Simulation summary

When AlNi (CsCl structure (B2), Pm-3m) is measured, the work function is 4.81 eV ((110) face, photoemission low-energy cutoff). According to PBE, the (001) facet of orthorhombic AlNi [Pmmn] (5.1 Å film) has an electron work function of 3.83 eV.